When SnSi2O6 in C222 ((001) plane strained biaxially by +4.5%) is calculated with rigid-ion Morse (force field), the strain energy is 19.21 meV/atom and the average in-plane stress (tensile positive) is 4.050 GPa.
As measured, GeO2 (P3221) has a formation enthalpy of -550 kJ/mol (298 K, thermochemical tables). We ran rSCAN on α-quartz GeO2 in P3221 (remark: doubtful: it includes the strain energy of another functional's geometry) and found that its formation energy is -1.75 eV per atom.
When Ba2AlNbO6 in P4/mmm is calculated with PBE, the formation energy is -2.88 eV per atom.
We ran r2SCAN+D3(BJ) on WMoS2Se2 in Cm ((100) plane strained biaxially by -0.75%) and found that its directionally averaged hole effective mass (harmonic mean) is 0.822 mₑ, its strain energy is 1.896 meV/atom and its average in-plane stress (tensile positive) is -2.011 GPa.